monoclinic ordered Hf0.5Ti0.5N (space group C2) by PET-MAD-S 1.6 (machine-learned potential) → minimum optical phonon frequency ω_min at the Γ point (imaginary modes negative) 117.4 cm^-1
tetragonal barium zirconate (space group I4/m) by PBE → average volume per atom 18 Å³/atom; vs expt.: BaZrO3 (Pm-3m): volume = 14.73 Å³/atom (diffraction)